GeNi2O4 (space group I-42m) | DFT (r2SCAN) | largest local magnetic moment (spin contribution) 1.627 μB [measured: GeNi2O4 (cubic, Fd-3m): ordered moment = 2.2 μB (for Ni, 4.2 K)]
ordered Mg0.5Hg0.5Te (space group P3m1) | DFT-PBE | cell volume per atom 35.7 Å3/atom
ordered Hf0.5Ti0.5O2 (space group P2_1/c) | r2SCANh | calculated Eg 3.46 eV [measured: Hf0.5Ti0.5O2 (orthorhombic, Pbcn): optical gap = 3.42 eV (film, annealed, indirect allowed transition, XPS Hf:Ti 0.38:0.62, optical absorption)]
ordered Sn0.25Si0.25Ge0.5 (space group P3m1), biaxially strained by +2% in the (0001) plane | GFN1-xTB (tight binding) | cell volume per atom 26.3 Å3/atom
NbO3Pb (space group Pm-3m) | DFT-PBE | calculated Eg 0.00 eV
O6Si2Sn (space group C222), (100) plane strained biaxially by +3%, remaining dimensions unchanged | PW91 | average electron effective mass 0.65 m0
palladium(II) selenide (space group P4_2/m) | SevenNet-l3i5 (machine-learned potential) | formation energy -0.33 eV/atom
GeSi3 (space group P3m1), at 2 GPa | SevenNet-l3i5 (machine-learned potential) | lowest ω_opt(Γ) (< 0 if imaginary) 105.0 cm-1
B3N6Sc2Y (space group C2) | PET-OMat-S (machine-learned potential) (remark: without LO-TO splitting) | highest-frequency Γ mode without LO–TO splitting 1651 cm-1
Li2N2Sn (space group P-3m1), sheared by +2.25% between the [0001] and [1-100] axes | PBE0 | calculated Eg 3.89 eV
lead selenide (space group Cmcm), using the PbS cell parameters | DFT (LDA) (remark: doubtful) | calculated minimum direct band gap 0.820 eV [measured: unstrained PbSe (rocksalt, Fm-3m): smallest direct gap = 0.29 eV (300 K, direct)]
As3Ga4 (space group R-3m) | PET-OMat-S (machine-learned potential) | formation energy -0.01 eV/atom
Ga4NP3 (space group Cm), biaxially strained by -1.2% in the (010) plane | DFT-PBE | maximum distance from Ga to its first-shell neighbors 2.408 Å | strain along the (010) plane normal 0.720 %
SnWO5 (space group Pm), +1.2% uniaxial strain along [001] | HSE06@PBE | calculated minimum direct band gap 2.656 eV
ZrO2 (space group P42/nmc), at 5 GPa | GW (G0W0 from PBE) | calculated minimum direct band gap 5.714 eV [measured: ZrO2 (tetragonal, P42/nmc): smallest direct gap = 5.87 eV (film, nanostructure, 5 nm layers in Al2O3 nanolaminate, Al2O3 absorption subtracted, optical transmission and reflection)]
C4Ti3V3 (space group P3m1) | DFT (LDA) | a 2.962 Å | unit-cell edge length c 14.22 Å | theoretical density 5.296 g/cm3 | ⟨dNN⟩ 2.019 Å
ordered GaSe0.875S0.125 (space group P3m1), biaxially strained by -3.6% in the (0001) plane | PBE+D3(BJ) | hole effective mass (harmonic mean over directions) 0.320 m0 | average in-plane stress (tensile positive) -4.756 GPa
gallium selenide (space group C2/m) | rev-vdW-DF2 | cell volume per atom 24.9 Å3/atom [measured: GaSe (P63/mmc): volume = 24.24 Å³/atom (diffraction)]
AlCu3In2O6 (space group C2/m) | PBEsol0 | calculated Eg 2.67 eV
InO3Sc (space group R3c) | WC | calculated Eg 2.79 eV
yttrium iodide (space group P-31m) | PBE+D3(BJ) | static εr 7.6
GeSiO4 (space group P63mc) | DFT-PBE | cell volume per atom 19.2 Å3/atom
Al4CN3Ti8 (space group P-3m1), biaxially strained by +0.75% in the (10-10) plane | PET-OMat-S (machine-learned potential) | E_strain 1.538 meV per atom | average in-plane stress (tensile positive) 2.376 GPa
HfN3NbZr (space group P-3m1), (0001) plane strained biaxially by +3%, remaining dimensions unchanged | DFT-PBEsol | near-Fermi-level density of states (DOS, window half-width ≈ 0.4 eV) 0.374 states/eV per atom | E_strain 38.67 meV per atom | average in-plane stress (tensile positive) 17.69 GPa
AsBi2ClLu2 (space group P3m1) | r2SCAN+rVV10 | formation energy -0.75 eV/atom
tin dioxide (space group Fd-3m) | DFT (r2SCAN) | calculated Eg 2.15 eV [measured: SnO2 (P42/mnm): band gap = 3.5 eV (approximate)]
GeO6Si2 (space group C222), -0.8% uniaxial deformation along [001] | GLLB-SC | calculated minimum direct band gap 7.804 eV
BAs (space group P63/mmc), -1% biaxial strain in the (0001) plane | GFN1-xTB (tight binding) | cell volume per atom 16.7 Å3/atom [measured: unstrained BAs (F-43m): volume = 13.63 Å³/atom (diffraction)]
InGaAl2O6 (space group R3) | SevenNet-0 (machine-learned potential) | Voigt–Reuss–Hill shear modulus 80.68 GPa | aggregate Young's modulus Y (VRH) 211.2 GPa | c11 339.0 GPa | c12 152.0 GPa | c13 101.1 GPa | c33 288.2 GPa
Ge2N2O (space group Cmc21), -3% biaxial strain in the (010) plane | PET-OMat-S (machine-learned potential) | E_strain 17.06 meV per atom | average in-plane stress (tensile positive) -6.675 GPa
O9Pb3Ti2Zr (space group Pmm2), biaxially strained by +0.5% in the (001) plane | DFT-PBEsol | E_strain 0.351 meV per atom | average in-plane stress (tensile positive) 0.835 GPa
O2SeSnTi (space group Pmm2), at 15 GPa | DFT-PBEsol | calculated Eg 0.00 eV